Computed values

compound & space group & system & method & ionization energy [eV] & measured \\
\hline
LaY15O24 (011) surface & C2 & terminated by 2 O over 4 O, from the bulk band edges & HSE & 6.81 & - \\
molybdenum disulfide (MoS2) & P63/mmc & (0001) face, terminated by S over Mo, from the bulk band edges & HSE & 5.96 & MoS2 (2H monolayer, P63/mmc): ionisation energy = 6.02 eV (monolayer, UPS) \\
Sr4BiPO (110) surface & I4mm & terminated by half a layer of Sr over Sr2BiPO, from the bulk band edges & HSE & 2.53 & - \\
CsRb2SiF7 (210) surface & P4/mbm & terminated by Rb over CsF (out of CsSiF), F, 2 F, Si (out of CsSiF) and 2 F, from the bulk band edges & r²SCAN & 5.89 & - \\
MgHgS2 & P3m1 & (10-10) surface, ending in HgS over MgS, from the bulk band edges & HSE & 6.60 & - \\
Ge5Si11 (001) surface & P1 & terminated by half a layer of Ge over Si, Ge and Si, from the bulk band edges & r²SCAN & 4.95 & - \\
chalcopyrite magnesium germanium phosphide (101) surface & - & terminated by half a layer of P over Mg, from the bulk band edges & r²SCAN & 4.91 & - \\
GaAl7N8 (021) surface & Cm & terminated by GaAl3N4 over Al4N4, from the bulk band edges & r²SCAN & 6.15 & - \\
GaAlTeO6 (110) surface & P42nm & terminated by 3 O over Ga2Al2Te2O6, from the bulk band edges & HSE & 9.29 & - \\
BeSnSb2 (101) surface & I-42d & terminated by half a layer of Sb over Sn, from the bulk band edges & r2SCAN+rVV10 & 4.46 & - \\
SrV(PO4)2 (001) surface & C2/m & terminated by half a layer of Sr over O, from the bulk band edges & HSE & 5.42 & - \\
zinc titanium nitride (ZnTiN2) & P3m1 & (11-20) face, terminated by ZnTiN2 over ZnTiN2, from the bulk band edges & r²SCAN & 4.52 & - \\